DFT results

Ni5K (space group #191) by DFT-r2SCAN => ΔHf 0.43 eV atom⁻¹
Y2Cu6Be9Al2 (space group R-3m) by DFT-PBE => magnetic moment 0.00 μB per atom
ZnLaSbO (space group #129) by DFT-HSE06 => ΔHf -1.88 eV atom⁻¹
CrRbI3 (space group #62) by DFT-r2SCAN => ΔHf -1.03 eV atom⁻¹
AgTe2Br (space group #5) by DFT-HSE06 => calculated energy band gap 1.47 eV
AgNaO2 (space group #12) by DFT-HSE06 => calculated energy band gap 2.24 eV
CuNi(SeO3)2 (space group P21/c) by r²SCAN+U => V/N 11.3 Å^3/atom
SbNS2F6 (space group #12) by diffusion Monte Carlo on cohesion (with LDA's fixed nodes, against r²SCAN+rVV10) => DMC correction to E_coh -0.10 eV atom⁻¹
HgTl2F6 (space group #166) by DFT-r2SCAN => magnetic moment 0.00 μB per atom
SnScNaS4 (space group #91) by DFT-r2SCAN => V/N 23.4 Å^3/atom
PtC6Bi2 (space group #166) by r²SCAN+rVV10 => V/N 16.5 Å^3/atom
CrCo2LiO4 (space group #10) by r²SCAN+U => calculated min. direct gap 2.17 eV
TcMg2O4 (space group #44) by DFT-PBE => site magnetic moment (max.) 1.00 μ_B, volume magnetization μ0M 0.00 T, energy of the lowest non-ferromagnetic order relative to the ferromagnetic state -339 meV per magnetic atom
Hf2TeS3 (space group #164) by rev-vdW-DF2 => V/N 23.8 Å^3/atom
K2SnBr6 (space group R-3) by DFT-HSE06 => calculated min. direct gap 2.60 eV
ZnNa2S2 (space group #72) by DFT-PBEsol => ρ 2.82 g cm⁻³
RhLaP (space group #194) by DFT-PBEsol => ΔHf -1.26 eV atom⁻¹
lanarkite-type MoPb2O5, compare: mixture by DFT-PBE => equilibrium volume V0 (GGA-PBE) 18.64 Å^3/atom, formation energy (DFT-PBE) -1.673 eV atom⁻¹; vs measured: volume = 16.98 Å³/atom (diffraction), formation enthalpy = -1274 kJ/mol (298.15 K, solution calorimetry)
CoHf2 (space group #140) by DFT-PBE => V/N 18.1 Å^3/atom
VCrGaC (space group P63mc) by DFT-r2SCAN => ρ 6.55 g cm⁻³, formation energy ΔEcp relative to the most competing phases 40 meV/atom, cohesive energy of the solid 4.98 eV atom⁻¹, N(EF) 0.45 per eV per atom
Cu4Rb2TeS3 (space group #123) by DFT-r2SCAN => ΔHf -0.65 eV atom⁻¹
TcGaI4Cl3 (space group #11) by r²SCAN+rVV10 => calculated energy band gap 0.43 eV
AuAgK2Cl6 (space group #12), gap: HSE06, wavelength: 589, thickness: 500 by r²SCAN+rVV10 with independent particles and HSE06's gap, where absorption reaches 1 per μm (remark: by direct transitions alone, 0.10 eV above the indirect gap) => photon energy at which the absorption coefficient reaches 1 μm⁻¹ 1.11 eV
VLiTe2O9 (space group #2) by r²SCAN+U => V/N 12.7 Å^3/atom